We ran PET-OMAD-S (machine-learned potential) on Ca<sub>5</sub>Ga<sub>2</sub>As<sub>6</sub> (Pbam) (+1.2% (100) biaxial strain) and found that its volume is 23.6 A^3/atom. When unstrained Ca5Ga2As6 (Pbam) is measured, the volume is 23.90 Å³/atom (diffraction).

When CaF<sub>2</sub> (Fm-3m) is calculated with DFT-PBE, the volume is 14.0 A^3/atom. Experimentally, it has a volume of 13.59 Å³/atom (diffraction).

We ran DFT (LDA) on NaAs (P212121) (at 4 GPa) and found that its volume is 20.5 A^3/atom.

We ran DFT (r2SCAN) on CsCl-type AgZn (-1% (001) biaxial strain) and found that its volume is 15.4 A^3/atom. Measurements on unstrained AgZn (Pm-3m) find a volume of 15.72 Å³/atom (diffraction).

We ran r2SCAN+rVV10 on TiTaAl2 (P2/m) and found that its volume is 16.7 A^3/atom.

We ran GFN1-xTB (tight binding) on Bi<sub>3</sub>Se<sub>4</sub>Br (C2/m) (uniaxial strain ε = +1.6% along [010]) and found that its volume is 25.2 A^3/atom.

When Mo<sub>3</sub>Cr<sub>3</sub>Si<sub>2</sub> (R32) is calculated with CHGNet 0.3.0 (machine-learned potential), the volume is 13.4 A^3/atom.

When GeTaCSn (Pmm2) is calculated with DFT-PBEsol, the volume is 19.2 A^3/atom.

When Cu3Au2Ag3Sn4 (P2/m) is calculated with DFT-PBE, the volume is 19.5 A^3/atom.

When LiBSe<sub>2</sub> (Cm) is calculated with DFT-PBEsol, the volume is 19.2 A^3/atom.

We ran vdW-DF-C09 on BaSrHf2O6 (Imm2) (pressure: 10 GPa) and found that its volume is 13.3 A^3/atom.

When Fe (Fm-3m) is calculated with EAM (force field), the volume is 12.2 A^3/atom. As measured, Fe (Fm-3m) has a volume of 11.58 Å³/atom (diffraction).

We ran SevenNet-0 (machine-learned potential) on KAuS (Cmcm) (remark: doubtful: it relaxed to a cell whose proportions differ from the given one's by over 8%) and found that its volume is 30.1 A^3/atom. As measured, it has a volume of 26.89 Å³/atom (diffraction).

We ran DFT-PBE on Ti (P6/mmm) (-0.8% (11-20) biaxial strain) and found that its volume is 17.0 A^3/atom. Measurements on unstrained Ti (P63/mmc) find a volume of 17.66 Å³/atom (diffraction).

We ran DFT-PBEsol on Sc<sub>2</sub>AlN<sub>3</sub> (P-3m1) and found that its volume is 10.2 A^3/atom.

When vacancy-ordered double perovskite Cs<sub>2</sub>SnCl<sub>6</sub> (Fm-3m) (+2% (001) biaxial strain) is calculated with PET-OMAD-S+D3(BJ) (machine-learned potential), the volume is 28.8 A^3/atom. Experiment gives unstrained Cs2SnCl6 (Fm-3m) a volume of 30.78 Å³/atom (diffraction).

When FeWSn<sub>2</sub> (P2<sub>1</sub>) (+2.4% (010) biaxial strain) is calculated with PET-OMat-S (machine-learned potential), the volume is 18.7 A^3/atom.

We ran SevenNet-0+D3(BJ) (machine-learned potential) on InGaTe<sub>2</sub> (R3m) and found that its volume is 32.6 A^3/atom.

When CaZn<sub>2</sub> (P6/mmm) (+2% (0001) biaxial strain) is calculated with DFT-PBE, the volume is 22.3 A^3/atom.

We ran CHGNet 0.3.0 (machine-learned potential) on InGaScAlO<sub>6</sub> (R3) (uniaxial strain ε = +0.5% along [0001]) and found that its volume is 10.9 A^3/atom.

We ran PET-OMat-S (machine-learned potential) on Sr2TiNbO6 (P4/mmm) (-2% biaxial strain in the (001) plane) and found that its volume is 12.7 A^3/atom.

We ran DFT-PBE on Nd<sub>4</sub>FeHg (F-43m) and found that its volume is 27.5 A^3/atom.

When Sn<sub>2</sub>CSi<sub>5</sub> (Cmm2) is calculated with PET-OMat-S (machine-learned potential), the volume is 20.7 A^3/atom.

When CsCl-type RbI is calculated with DFT (r2SCAN), the volume is 43.5 A^3/atom. Experiment gives RbI (Fm-3m) a volume of 49.21 Å³/atom (diffraction).

When Cd<sub>4</sub>SeS<sub>3</sub> (Pm-3m) is calculated with DFT-PBEsol, the volume is 20.3 A^3/atom.

We ran PET-MAD-S 1.6 (machine-learned potential) on TlAlAs<sub>2</sub> (P4/mmm) (pressurized to 3 GPa) and found that its volume is 21.3 A^3/atom.

When InGaAsP (Cm) is calculated with MACE-MPA-0 (machine-learned potential), the volume is 25.2 A^3/atom.

We ran MEAM (force field) on Fe7Co (Immm) and found that its volume is 11.7 A^3/atom.

We ran DFT (r2SCAN) on HfTiO<sub>4</sub> (P-4m2) and found that its volume is 10.4 A^3/atom.

We ran DFT-PBEsol on NaKNb2O6 (R3) and found that its volume is 12.6 A^3/atom.

We ran PBE+D3(BJ) on Bi<sub>2</sub>Sb<sub>2</sub>P<sub>3</sub>I<sub>3</sub> (Cm) (-0.5% (001) biaxial strain) and found that its volume is 30.2 A^3/atom.

When WMoTe4 (P21/m) is calculated with PBE+D3(BJ), the volume is 24.5 A^3/atom.